{"formula": "Sr3Ga2CrO8", "sg": "P21, monoclinic", "xc": "r2SCAN", "largest atomic spin magnetic moment [Bohr magnetons]": 2.000}
{"formula": "tetragonal strontium nickel tungstate", "xc": "LDA", "largest atomic spin magnetic moment [Bohr magnetons]": 1.515, "experiment": "ordered moment = 1.9 μB (for Ni, give or take 0.2, at 1.5 K, by neutron diffraction, on a powder)"}
{"formula": "CoNi2WO6", "sg": "R3", "case": "at 8 GPa", "xc": "PBE", "largest atomic spin magnetic moment [Bohr magnetons]": 2.343}
{"formula": "LiBiCr2O6", "sg": "Cmm2, orthorhombic", "xc": "r2SCAN", "largest atomic spin magnetic moment [Bohr magnetons]": 2.080}
{"formula": "Sr2RuSnO6", "sg": "P4/mmm, tetragonal", "xc": "PBE", "remark": "doubtful", "largest atomic spin magnetic moment [Bohr magnetons]": 1.058}
{"formula": "VNbO4", "sg": "Imm2, orthorhombic", "xc": "TPSS", "largest atomic spin magnetic moment [Bohr magnetons]": 1.611}
{"formula": "chromium thiobromide (CrSBr)", "sg": "Pmmn, orthorhombic", "case": "ferromagnetic configuration", "xc": "LDA+U", "largest atomic spin magnetic moment [Bohr magnetons]": 2.898, "experiment": "CrSBr (orthorhombic FeOCl-type, Pmmn): ordered moment = 3.09 μB (for Cr, 1.8 K, neutron powder diffraction)"}
{"formula": "VSnSe4", "sg": "P-3m1, trigonal", "xc": "HSE06", "largest atomic spin magnetic moment [Bohr magnetons]": 1.334}
{"formula": "BaNi2PAs", "sg": "P4mm", "case": "spins alternating (100) planes", "xc": "PBE", "largest atomic spin magnetic moment [Bohr magnetons]": 0.000, "total energy minus that of the run with ferromagnetic starting moments [meV per Ni atom]": 5.53}
{"formula": "K2V5O13", "sg": "I4mm", "xc": "PBE+U", "largest atomic spin magnetic moment [Bohr magnetons]": 0.970}
{"formula": "orthorhombic lanthanum orthochromite", "case": "ferromagnetic configuration", "xc": "PBE", "largest atomic spin magnetic moment [Bohr magnetons]": 2.341, "experiment": "LaCrO3 (perovskite, Pnma): ordered moment = 2.8 μB (for Cr)"}
{"formula": "MgMn3O7", "sg": "R-3, rhombohedral", "xc": "PBE+U", "largest atomic spin magnetic moment [Bohr magnetons]": 3.160}
{"formula": "nickel gallium oxide (NiGa2O4)", "sg": "R3m, rhombohedral", "case": "uniaxial strain ∥ [0001]: +2.25%, transverse dimensions constant", "xc": "PBE", "largest atomic spin magnetic moment [Bohr magnetons]": 1.487, "E_strain [meV per atom]": 5.018, "uniaxial normal stress (compression negative) [GPa]": 6.010}
{"formula": "Cs4VO4", "sg": "C2/c, monoclinic", "xc": "PBE+U", "largest atomic spin magnetic moment [Bohr magnetons]": 0.950}
{"formula": "MoCrSi2", "sg": "P21, monoclinic", "case": "(001) plane strained biaxially by -0.8%", "xc": "PBE", "remark": "doubtful", "largest atomic spin magnetic moment [Bohr magnetons]": 1.432}
{"formula": "Fe3Co2Ni", "sg": "P4/mmm, tetragonal", "case": "under uniaxial strain of +1% in the [001] direction", "xc": "LDA", "largest atomic spin magnetic moment [Bohr magnetons]": 2.559, "E_strain [meV per atom]": 0.134, "uniaxial normal stress (compression negative) [GPa]": 0.562}
{"formula": "CuMgO2", "sg": "P-6m2", "xc": "PBE+D3(BJ)", "largest atomic spin magnetic moment [Bohr magnetons]": 0.212}
{"formula": "manganese silicon nitride (MnSiN2)", "sg": "Pna21, orthorhombic", "case": "(001) plane strained biaxially by +3.6%", "xc": "PBEsol", "largest atomic spin magnetic moment [Bohr magnetons]": 3.612, "⟨σ_∥⟩ (tension positive) [GPa]": 10.41}
{"formula": "Cu2CdPbO4", "sg": "P4mm, tetragonal", "xc": "LDA+U", "remark": "doubtful", "largest atomic spin magnetic moment [Bohr magnetons]": 0.004}
{"formula": "BaCaV2O6", "sg": "P-6m2", "xc": "PBE", "largest atomic spin magnetic moment [Bohr magnetons]": 0.249}
{"formula": "LiMnSbO4", "sg": "P4322, tetragonal", "xc": "PBE+U", "largest atomic spin magnetic moment [Bohr magnetons]": 4.580}
{"formula": "MnC2O6", "sg": "P21/c", "case": "spins alternating (001) planes", "xc": "PBE+D3(BJ)", "largest atomic spin magnetic moment [Bohr magnetons]": 2.882, "total energy relative to the ferromagnetically initialized calculation [meV per Mn atom]": -14.73}
{"formula": "VOCl", "sg": "Pmmn", "xc": "HSE06+D3(BJ)", "largest atomic spin magnetic moment [Bohr magnetons]": 1.533, "experiment": "ordered moment = 1.48 μB (orthorhombic, for V, 4 K)"}
{"formula": "ordered VSe1.5Te0.5", "case": "ultrathin sheet, -1.2% in-plane biaxial strain", "xc": "PBE", "largest atomic spin magnetic moment [Bohr magnetons]": 0.923, "E_strain [meV per atom]": 3.063, "average in-plane stress (tensile positive) [N/m]": -1.121}
{"formula": "silver chromium disulfide (AgCrS2)", "sg": "R3m, rhombohedral", "case": "AFM stacking of FM (0001) layers", "xc": "PBE", "largest atomic spin magnetic moment [Bohr magnetons]": 3.129, "experiment": "AgCrS2 (R3m): ordered moment = 2.66 μB (for Cr, 1.5 K, neutron powder diffraction)"}
{"formula": "VMn3Al2", "sg": "R-3c, rhombohedral", "xc": "PBE", "largest atomic spin magnetic moment [Bohr magnetons]": 1.670}
{"formula": "cubic rubidium nickel trifluoride", "xc": "PBEsol+U", "largest atomic spin magnetic moment [Bohr magnetons]": 1.792}
{"formula": "magnesiochromite (magnesium chromite)", "xc": "PBEsol", "remark": "not the ground state", "largest atomic spin magnetic moment [Bohr magnetons]": 2.835, "experiment": "ordered moment = 2.63 μB (for Cr, 4.2 K)"}
{"formula": "Ge2VSbTe5", "sg": "P3m1, trigonal", "case": "(0001) plane strained biaxially by -1.6%", "xc": "HSE06", "largest atomic spin magnetic moment [Bohr magnetons]": 2.472}
{"formula": "GdCl3", "sg": "P63/m", "case": "+2% uniaxial strain along [0001], other dimensions held", "xc": "r2SCAN", "largest atomic spin magnetic moment [Bohr magnetons]": 6.767}
{"formula": "Mn5NiO8", "sg": "P1, triclinic", "xc": "PBE+U", "largest atomic spin magnetic moment [Bohr magnetons]": 4.550}
{"formula": "MnP2FeO6", "sg": "R3", "xc": "PBE", "largest atomic spin magnetic moment [Bohr magnetons]": 4.328}